Formula  Space group  Case  lab value  Theory  Remark  Result
4H-stannic sulfide  -  -  SnS2 (P-3m1): smallest direct gap = 2.88 eV (optical measurement)  hybrid DFT (HSE06)  -  theoretical E_g^dir 2.39 eV
(0001) CsTi2S4 surface  R-3m, #166  -  -  DFT-PBE  -  E_vac − E_F 0.91 eV
(dimethylamino)silane at 120 °C  -  -  -  B3LYP-D3(BJ) energies with OrbMol vibrations in transition-state theory and a hole-coating simulation  -  log10 fractional coverage, slower-reacting surface -8.10
Sm2O3  C2/m  interstitial H  -  DFT (r2SCAN)  4f moments left out  interstitial hydrogen binding energy -2.23 eV; V(host + one H atom) − V(host) 3.9 Å3; H-induced change in net cell magnetic moment (one atom added) 0.00 μ_B
excess hole in strained rutile-structured SiO2 (ε = +1%, 0%)  -  -  -  VASP (tuned hybrid, single points)  -  E_ST -0.0571 eV; polaron hopping barrier 0.233 eV; optical trap energy 1.76 eV
(001) ε-Ag3Sn surface  -  -  -  DFT (r2SCAN)  -  E_vac − E_F 4.35 eV
Pb3O2Se  Cm  -  -  DFT (r2SCAN)  -  crystallographic density D_x 7.33 g/cm^3; cohesive energy per atom 3.75 eV atom⁻¹
(102) BaCdO2 surface  Pnma, #62  -  -  r²SCAN+rVV10  -  IP 3.93 eV
ordered Mg0.5Zn0.5O  I41/amd, #141  -  -  r²SCAN+rVV10  -  net magnetic moment μ 0.00 μB per atom
germanium–silicon containing 50% silicon and 10^17.1 boron atoms/cm³, grown at 450 °C in a hydrogen ambient of 10^−4 bar  -  -  -  VASP (PBEsol with hybrid band edges)  -  log10 of the hole concentration in cm⁻³ 17.08; acceptor level above the valence band maximum 0.0172 eV; supersaturation (μ − μ_sat) -0.105 eV
Pd2Bi  I4/mmm, #139  -  -  DFT (r2SCAN)  -  E_form -0.23 eV atom⁻¹
scandium orthoaluminate perovskite  Pnma, #62  compare: mixture  -  DFT (LDA)  -  theoretical LDA band gap 4.66 eV
BN: monolayer hexagonal BN with 1 C, 1 N and 1 H added, structure 315215  -  -  -  Ours   (PBEsol)  -  energy relative to the starting structure 0.51 eV
TiPt2  I4/mmm, #139  -  -  DFT (r2SCAN)  -  net magnetic moment μ 0.00 μB per atom
TbMgNi4  F-43m, #216  -  -  DFT (r2SCAN)  -  volume per atom 13.9 Å^3/atom
Zn2NI  Pnma, #62  -  -  hybrid DFT (HSE06)  -  theoretical bandgap 3.00 eV
PtIrCl8  C222, #21  -  -  r²SCAN+rVV10  -  crystallographic density D_x 4.70 g/cm^3; signed distance to the hull of all other phases (positive above) 4 meV atom⁻¹; cohesive energy per atom 3.07 eV atom⁻¹
Si: silicon with 2 Na and 1 H added, and 1 Si removed, in charge state −1, structure cd41a6  -  -  -  Ours   (PBEsol)  -  energy relative to the starting structure 0.24 eV
11 µm of 3C-SiC, doped to 7e15 cm⁻³  -  -  -  PBE bands corrected to HSE06 with PBE electron-phonon scattering, in energy-diffusion and device equations  -  V_(BR) 622 V; maximum field strength at breakdown 1.23 MV/cm
LaAlSi3O9  P-6c2, #188  -  -  PET-MAD, harmonic (on a structure that the potential relaxed and DFT didn't)  -  lowest zone-center optical phonon frequency (MLIP, imaginary shown as negative) 79 cm-1; ML-potential frequency of the top Gamma-point phonon excluding the LO shift 1102 cm-1; phonon ω_min over cell-doubling q (ML potential, < 0 if imaginary) 35 cm-1; frequency of the most unstable phonon mode with a machine-learned interatomic potential (negative, or 0 if all modes are stable) 0 cm-1; highest phonon frequency from a machine-learned interatomic potential 1125 cm-1; first moment of the normalised phonon DOS from a machine-learned potential 490 cm-1
CrVSe2Cl2  Pmm2, #25  -  -  r²SCAN+rVV10  the magnetic order is undecided  max. atomic moment 2.85 μ_B; volume magnetization μ_0M 0.45 T; absolute spin polarisation at the Fermi level 95 %; min(E_non-FM) − E_FM 1 meV per magnetic atom
Na2PtO2  Immm  (010) surface  -  DFT (r2SCAN)  -  E_surf 0.80 J/m^2
Ni6Co3S8  R-3m, #166  -  -  DFT-PBE  -  max. atomic moment 0.86 μ_B; volume magnetization μ_0M 0.06 T; absolute spin polarisation at the Fermi level 29 %; min(E_non-FM) − E_FM 18 meV per magnetic atom
CuNiO3  R-3, #148  -  -  DFT (r2SCAN)  -  E_form -0.84 eV atom⁻¹
Ge:Ga ([Ga] = 10^19 cm⁻³) grown at 700 °C  -  -  -  Ours   (r²SCAN)  -  log10 of the hole concentration in cm⁻³ 19.01; acceptor level above the valence band maximum 0.00847 eV; log10 of the solubility limit in cm⁻³ 20.82; supersaturation (μ − μ_sat) -0.864 eV
ordered Ga0.25Al0.75As  P3m1, #156  -  Ga0.25Al0.75As (alloy, F-43m): band gap = 2.0 eV (300 K, indirect, Schottky barrier photoresponse)  DD-r²SCANH with spin-orbit coupling  -  theoretical bandgap 2.18 eV
(010) Fe3ZnAlB3 surface  Cmcm, #63  -  -  DFT (r2SCAN)  on (010), nearest to Zn  H2 dissociation barrier starting from the gas-phase molecule at the r2SCAN level 1.10 eV; E_TS for H2 dissociation in r2SCAN 1.10 eV; r2SCAN dissociative adsorption energy of H2 (adjacent fragments) 0.03 eV
IrPtSi3  P-3m1, #164  -  -  DFT (r2SCAN)  -  E_form -0.56 eV atom⁻¹
cobalt arsenide sulfide  Pmn21, #31  -  CoAsS (cobaltite, Pca21): band gap = 0.75 eV (298 K)  hybrid DFT (HSE06)  -  theoretical bandgap 0.81 eV
Hf2Al  I4/mcm, #140  -  -  DFT (r2SCAN)  -  net magnetic moment μ 0.00 μB per atom
AlInAs2 grown cation-first on GaInAs2 that is strained by +0%  -  -  -  Ours   (PBE)  positive if it keeps its carrier in the second material  valence-band lineup 0.207 eV; CBO 0.590 eV
LaAgSi  P63/mmc, #194  -  -  DFT (r2SCAN)  -  crystallographic density D_x 6.43 g/cm^3; cohesive energy per atom 4.45 eV atom⁻¹; total density of states (TDOS) at E_F 0.155 per eV per atom